CO2 in I-42d by HSE06 → mean atomic volume 7.5 A^3/atom [measured: CO2 (Pa-3): volume 14.82 Å³/atom (150 K, diffraction)]
orthorhombic HfNiGe₂ in Pmn2₁, +3% biaxial strain in the (100) plane by r²SCAN → length of lattice vector a 3.804 Å, b 6.251 Å, cell parameter along the c axis 5.602 Å, calculated density 9.536 g/cm3, mean nearest-neighbour (NN) spacing 2.461 Å, shortest bond length from Ge to its first coordination sphere 2.361 Å